Calculated properties

According to HSE06@PBE, Hf2SrBaO6 in I-42m, tetragonal has a calculated smallest direct gap of 5.744 eV.
According to RPBE, Cs6OCl4 in R-3c (-1.6% uniaxial strain along [11-20]) has a calculated smallest direct gap of 2.568 eV.
At the GW (G0W0 from LDA) level, HfTiO4 in P-4m2 shows a calculated smallest direct gap of 4.043 eV.
According to DFT (PBEsol), ZrS2 in P2_1/c, monoclinic (-0.75% uniaxial strain along [001]) has a calculated smallest direct gap of 0.895 eV.
According to HSE06@PBE, ZnCdTe2 in R3m, rhombohedral (-4.5% biaxial strain in the (0001) plane, other dimensions held) has a calculated smallest direct gap of 1.775 eV.
According to HSE06@PBE, rock-salt AlN (+2.4% shear strain between [001] and [110]) has a calculated smallest direct gap of 6.933 eV. In the lab, AlN (F-43m) shows a smallest direct gap of 5.93 eV (film, spectroscopic ellipsometry).
According to PBE0@PBE, Cd2SeS in P-4m2, tetragonal (+2% uniaxial strain along [100], other dimensions held) has a calculated smallest direct gap of 2.269 eV.
According to DFT (PBE), Mg4GeSiO8 in P3m1, trigonal has a calculated smallest direct gap of 4.047 eV.
According to HSE03, Zn5C2Te in P-62m (-3% biaxial strain in the (0001) plane) has a calculated smallest direct gap of 1.052 eV.
According to GLLB-SC, CuPt-ordered GaInP2 (+1% uniaxial strain along [0001]) has a calculated smallest direct gap of 1.440 eV. Measurements on unstrained Ga0.5In0.5P (CuPt-ordered, R3m) find a band gap of 1.85 eV (298 K, ordered alloy, smallest gap observed).
At the revTPSS level, chalcopyrite GaAgSe2 in I-42d, tetragonal (+4.5% biaxial strain in the (001) plane) shows a calculated smallest direct gap of 0.420 eV. When unstrained GaAgSe2 (I-42d) is measured, the band gap is 1.83 eV.
According to HSE06@PBE, ZnS in P6_422, hexagonal has a calculated smallest direct gap of 2.575 eV. Experiment gives ZnS (sphalerite, F-43m) a band gap of 3.54 eV (298 K).
At the HSE06@PBE level, In2SeS in R3m shows a calculated smallest direct gap of 1.109 eV.
At the DFT (PBEsol) level, zinc-blende GaSb (remark: doubtful: the gap is so narrow that the bands may be crossed or inverted) shows a calculated smallest direct gap of 0.020 eV. In experiments on it, the band gap is 0.68 eV (300 K).
According to GW (G0W0 from PBE), Al3InAs4 in P-4m2, tetragonal has a calculated smallest direct gap of 1.758 eV.
At the DFT-LDA level, HfSSe in P3m1 shows a calculated smallest direct gap of 1.516 eV.
According to DFT (PBE), wurtzite InP in P6_3mc, hexagonal (at 0.5 GPa) has a calculated smallest direct gap of 0.525 eV. In experiments on InP (P63mc), the band gap is 1.42 eV (nanostructure, 300 K, photoluminescence).
At the PBE+D2 level, BN in P-6m2 shows a calculated smallest direct gap of 4.320 eV. Measurements on BN (hexagonal (h-BN), P63/mmc) find a smallest direct gap of 6.45 eV (film, doped, 300 K, photocurrent excitation spectroscopy).
At the GW (G0W0 from PBE) level, LaTaO4 in P-4m2 (on the lattice of YTaO4) shows a calculated smallest direct gap of 3.116 eV.
At the WC level, a free-standing 2D crystal of WSSe shows a calculated smallest direct gap of 1.821 eV.
At the HSE03 level, Al2GaN3 in Cm, monoclinic (Cm order with 44% unlike pairs) shows a calculated smallest direct gap of 4.230 eV. Experimentally, Al2GaN3 (alloy, P63mc) has a band gap of 4.87 eV (film, optical transmittance and reflectance).
According to HSE06 hybrid DFT, WO3 in Pm-3m, cubic (+2% biaxial strain in the (001) plane, other dimensions held) has a calculated smallest direct gap of 2.500 eV. In the lab, unstrained WO3 (P21/c) shows a smallest direct gap of 3.5 eV (direct optical gap, photoelectrochemical).
At the GFN1-xTB (tight binding) level, rutile TiO2 in P4_2/mnm, tetragonal (-0.5% biaxial strain in the (001) plane) shows a calculated smallest direct gap of 1.478 eV. In experiments on unstrained TiO2 (rutile, P42/mnm), the smallest direct gap is 3.2 eV.
According to DFT (PBE), Na2ClI in Amm2, orthorhombic (on the lattice of In2ClI) has a calculated smallest direct gap of 3.181 eV.
At the HSE06 hybrid DFT level, Y2O2Se in I4/mmm shows a calculated smallest direct gap of 3.562 eV.
At the HSE06@PBE level, wurtzite GaN in P63mc (-1.5% biaxial strain in the (0001) plane) shows a calculated smallest direct gap of 3.302 eV. As measured, unstrained GaN (wurtzite, P63mc) has a band gap of 3.39 eV (298 K).
According to PBEsol0, cubic perovskite SnPbO3 in Pm-3m, cubic has a calculated smallest direct gap of 4.447 eV. In experiments on SnPbO3 (Fd-3m), the band gap is 2.8 eV (powder, UV-vis diffuse reflectance).
At the DFT (PBEsol) level, MgSO4 in Pnma shows a calculated smallest direct gap of 5.740 eV.
At the HSE06 hybrid DFT level, ZnHgSiS4 in I-4, tetragonal (on the lattice of HgZnSiSe4) shows a calculated smallest direct gap of 2.511 eV.
At the PBEsol+D3 level, AsSbSeTe2 in Cm, monoclinic (remark: doubtful: the gap is so narrow that the bands may be crossed or inverted) shows a calculated smallest direct gap of 0.123 eV.
At the HSE06 hybrid DFT level, α-AlLiO2 in R-3m, rhombohedral (-2.4% biaxial strain in the (0001) plane) shows a calculated smallest direct gap of 8.911 eV.
According to DFT (PBEsol), Hf2S3Se in P3m1, trigonal has a calculated smallest direct gap of 1.267 eV.